Calculated properties

When silicon(IV) oxide (Ima2) ((100) in-plane biaxial strain of +2.25%, no out-of-plane cell relaxation) is calculated with DFT (PBEsol) (remark: doubtful), the mh* (harmonic average over directions) is 4.157 mₑ.
We ran DFT (PBE) on B2 MgSc (Pm-3m) (-0.8% uniaxial strain along [110]) and found that its average DOS within approximately ±0.2 eV of the Fermi level is 1.238 states/eV per atom, its ⟨vF⟩ is 3.163 10⁵ m/s, its energy relative to the unstrained structure is 0.317 meV atom⁻¹ and its σ (uniaxial, tension positive) is -0.544 GPa.
We ran DFT (PBE) on MnFeCo6 (P4/mmm) and found that its mass density is 8.684 g/cc, its mean nearest-neighbour (NN) spacing is 2.498 Å, its a is 5.010 Å, its unit-cell parameter c is 3.538 Å and its mean distance d_avg of the 12 nearest atoms from the Co site is 2.504 Å.
When ScAlN2 (Pmmn) is calculated with MACE-MPA-0 (machine-learned potential), the enthalpy of formation is -1.52 eV atom⁻¹.
When mercury(II) telluride (P3221) (ε_biax = +2% in the (0001) plane) is calculated with HSE06@PBE, the calculated minimum direct band gap is 1.385 eV. Experimentally, unstrained HgTe (F-43m) has a band gap of 0 eV (a semimetal, at an unstated temperature).
We ran r2SCAN meta-GGA on ZrVC2 (C2/m) (+0.8% uniaxial strain along [100]) and found that its a is 10.50 Å, its unit cell dimension b is 3.145 Å, its unit-cell parameter c is 5.423 Å, its mass density is 6.251 g/cc, its mean nearest-neighbour (NN) spacing is 2.180 Å and its min. C–1NN distance is 2.154 Å.
We ran DFT (PBE) on Sr2Pt5Mg5 (Amm2) and found that its average DOS within approximately ±0.4 eV of the Fermi level is 0.381 states/eV per atom.
When HfZrSi2O8 (I-4m2) (external pressure of 15 GPa) is calculated with DFT (PBEsol), the relative volume change is -5.663 %.